Calculated properties

HSEsol run on Ca4PdPtAu2P4 (Imm2) finished: mean atomic volume = 19.9 A^3/atom
r2SCAN run on Pb4 Se1 Sn2 Te5 (P3m1, #156) finished: mean atomic volume = 33.1 A^3/atom
sX-LDA run on In1 N4 Sc2 Y1 (Cmmm, #65) finished: mean atomic volume = 12.1 A^3/atom
SG4 run on Cd3 Se1 Te2 (I4̄m2, #119) finished: mean atomic volume = 32.1 A^3/atom
LDA run on Ti2IrRhSb2 (P-4m2) finished: mean atomic volume = 18.4 A^3/atom
r²SCANh run on Ag1 Br3 Fr4 (Cmmm, #65) finished: mean atomic volume = 53.2 A^3/atom
PET-OMAD-S (machine-learned potential) run on Cu3Au-type Pt₃In, ε_[111] = +1.5%, uniaxial finished: mean atomic volume = 16.0 A^3/atom; vs experimental value: unstrained Pt3In (Pm-3m): volume = 15.86 Å³/atom (diffraction)
MACE-MPA-0+D3(BJ) (machine-learned potential) run on Bi2 O4 Sr1 (C2/m, #12) finished: mean atomic volume = 18.3 A^3/atom